Computed values

compound  symmetry  system  experimental value  theory  remark  result
LiNiO₆Br  P312  -  -  SevenNet-l3i5 (machine-learned potential)  without LO-TO splitting  highest-frequency Γ mode without LO–TO splitting 634 1/cm
Cd₂TeSe  Cm  uniaxial ε_[010] = +3%, ε_⊥ = 0  -  r2SCAN+D3(BJ)  -  CBM effective mass 0.09 m0
InAs  -  +2.4% biaxial strain parallel to (111), zero out-of-plane strain  -  PBEsol+D3(BJ)  -  strain-induced change in total energy 13.76 meV per atom; average in-plane normal stress (+ tensile, − compressive) 3.095 GPa
Sr₂Ti₂Sb₂OF₂  I4/mmm  cell parameters taken from Sr₂Ti₂As₂OF₂  -  DFT-PBEsol  -  theoretical electronic band gap 0.00 eV
Fe₄Ta₄Si₇  I4/mmm  -  -  DFT-PBE  -  largest local spin magnetic moment μ_spin 0.000 Bohr magnetons
AlW  Cmmm  -  -  DFT-PBEsol  -  mass per unit volume 11.61 g cm⁻³; mean nearest-neighbour distance 2.684 Å; cell parameter a 3.237 Å; unit-cell edge length b 4.350 Å; cell parameter along the c axis 4.283 Å; average distance from the Al site to its 8 nearest neighbors 2.698 Å
HfZrTi₂O₈  Pmm2  -  -  MACE-MPA-0+D3(BJ) (machine-learned potential)  -  lowest q = 0 optical phonon frequency ν_opt (minus sign if imaginary) -133.2 1/cm
CdHgTe2  Pmc21  +2.4% uniaxial strain along [100]  -  PET-OMAD-S (machine-learned potential)  -  strain-induced change in total energy 1.972 meV per atom; applied uniaxial stress (σ > 0 for tension) 0.779 GPa
Sn₂GeSi  P3m1  -  -  WC  -  mean atomic volume 27.6 Å³ per atom
TiTaNb₂Ru₄  Amm2  -  -  DFT (r2SCAN)  -  formation energy from the elements -0.43 eV/atom
Ir₂Cu₃Al₃  P6̄m2  under 8 GPa  -  PW91  -  density of states within about 0.2 eV of the Fermi energy 0.401 states/eV per atom
rhombohedral GaLaO₃  -  (0001) in-plane biaxial strain of +2.4%  -  PET-MAD-S 1.6+D3(BJ) (machine-learned potential)  -  strain-induced change in total energy 14.98 meV per atom; average in-plane normal stress (+ tensile, − compressive) 8.324 GPa
SnGe₄Pb  P3m1  -  -  DFT-PBEsol  -  mean atomic volume 27.6 Å³ per atom
fct PtFe  -  under 1.5 GPa  PtFe (P4/mmm) at ambient pressure: net moment 1.7 μB/atom  LDA (VWN)  -  magnetization M 0.00 μB per atom
Bi2MoO6  Cmce  -  -  GLLB-SC  doubtful  CBM effective mass 0.41 m0
gamma-TaNO  -  uniaxially strained by +1.6% along [001]  unstrained TaNO (C2/m): volume 13.51 Å³/atom (diffraction)  MACE-MPA-0 (machine-learned potential)  -  mean atomic volume 13.9 Å³ per atom
NaI  Fm-3m  -3% uniaxial strain along [111]  unstrained NaI (Fm-3m): volume 33.90 Å³/atom (diffraction)  MACE-MPA-0 (machine-learned potential)  -  mean atomic volume 34.5 Å³ per atom
epsilon-HFeO₂  -  -  HFeO2 (goethite, Pnma): ordered moment 3.8 μB (for Fe)  DFT-PBEsol  -  density of states within about 0.2 eV of the Fermi energy 0.459 states/eV per atom; DOS spin polarization near E_F -99.69 %; largest local spin magnetic moment μ_spin 0.915 Bohr magnetons
IrCo2Si6  P-3m1  -  -  DFT (LDA)  -  density of states within about 0.2 eV of the Fermi energy 0.332 states/eV per atom
BaSrZr2O6  Amm2  -  -  DFT-PBE  -  formation energy from the elements -3.30 eV/atom
Ba₃Cr₂O₆  I4/mmm  -  -  PBE+U  -  formation energy from the elements -2.69 eV/atom
La₂ScAlO₆  P4/mmm  -  -  WC  doubtful: it includes the strain energy of another functional's geometry  formation energy from the elements -3.39 eV/atom
Pd4ZnPb  P-6m2  on the lattice of Ni4ZnPb  -  DFT-PBE  -  mean nearest-neighbour distance 2.484 Å; mean first-shell distance ⟨R⟩ for the Pd site 2.714 Å
Ag₅In₃Sn₄  Pmm2  -  -  DFT (r2SCAN)  -  density of states within about 0.4 eV of the Fermi energy 0.343 states/eV per atom